Computed values

compound, space group, case, expt., functional, remark, result
Ir1 O7 Sc3, No. 20, -, -, r²SCAN, -, formation energy from the elements -2.83 eV per atom
Pd6 Y1 Zr1, No. 123, -, -, r²SCAN, -, V/N 16.5 Å³/atom
Al1 Li1 Mg1 Se3, No. 8, H interstitial, -, "r2SCAN, against HSE06's band edges", -, "donor energy level below the bottom of the conduction band 1.40 eV; distance of the deepest charge transition level from the closer band edge 1.40 eV; acceptor ionization energy 1.70 eV; E_f(H_i⁺, EF = E_VBM) 0.16 eV"
Be1 Se4 Zn3, No. 215, -, -, LDA, -, D_calc 5.35 g/cm³; formation energy ΔEcp relative to the most competing phases 15 meV atom⁻¹
Al1 La4 Mg3, No. 166, -, -, r²SCAN, -, formation energy from the elements -0.19 eV per atom
ScWN3, R3c, interstitial H, -, r²SCAN, may include the filling of a band, E_bind (single H interstitial) -0.31 eV
KCdCl3, Pnma, -, "formation enthalpy -844.7 kJ/mol (298 K, quoted from Glushko's handbook)", r²SCAN, -, formation energy from the elements -1.75 eV per atom
Pd4 Se1, No. 114, -, -, RPBE, -, energy of hydrogen adsorption with the revised Perdew–Burke–Ernzerhof (RPBE) functional -0.39 eV; RPBE Ead(OH) 0.61 eV; DFT-RPBE adsorption energy of atomic hydrogen minus that of OH -1.00 eV